First-principles data

Formula	Symmetry	System	experimental value	Functional	Remark	Net moment [μB/atom]
intermetallic NiCu(10-11)	R-3m	8.5 Å thin film	-	DFT (r2SCAN)	-	0.35
CrPdAs	Pnma	(010) surface, 5.7 Å film	-	mBEEF	-	1.19
intermetallic FeCo2Pt	-	slab model of the (100) surface, roughly 7 Å in thickness, outermost Fe sites occupied by Cu	-	HISS	-	1.55
Ag2ZnCoTeO6	C2	-	-	PBEsol+SOC	-	0.27
intermetallic IrCo6Ni5	Immm	-	-	DFT (r2SCAN)	-	1.31
FePt3	I4/mmm	-	Fe0.25Pt0.75 (alloy, Fm-3m): saturation moment per atom 0.94 μB (4.2 K, magnetization)	DFT (r2SCAN)	-	1.07
Mn2Te3	P63/mcm	(10-11) surface, 8.1 Å film	-	DFT (r2SCAN)	-	1.40
CsGdTe4 (cesium gadolinium telluride)	P4/nbm	(100)-oriented surface, 6.8 Å thin film	-	DFT (r2SCAN)	-	1.17
Na2CrF4 (sodium chromium fluoride)	P21/c	(010)-oriented surface, 18.7 Å thin film	-	HSEsol	-	0.57
intermetallic CoNi3	P4/mmm	-	CoNi3 (Fm-3m): saturation moment per atom 0.9 μB (extrapolated to 0 K and infinite field, magnetic induction)	DFT (r2SCAN)	-	0.96
intermetallic CoAg3Cu2(100)	C2/m	4.1 Å thin film	-	HSE12	-	0.33
intermetallic UAu2Al2	Cmme	-	-	HSE03	not the ground state	0.63
intermetallic Fe6PtPdNi2(110)	P4mm	5.6 Å thin film	-	DFT (r2SCAN)	-	2.06
intermetallic Nb2MoCo(110)	P4/mmm	8.9 Å thin film	-	SCAN+rVV10	-	0.28
Cr2CoB2 (chromium cobalt boride)	P4/mbm	-	-	HISS	-	1.10
MnPd4Cu4	I4/mmm	(110) surface, 11.1 Å film	-	HISS	-	0.52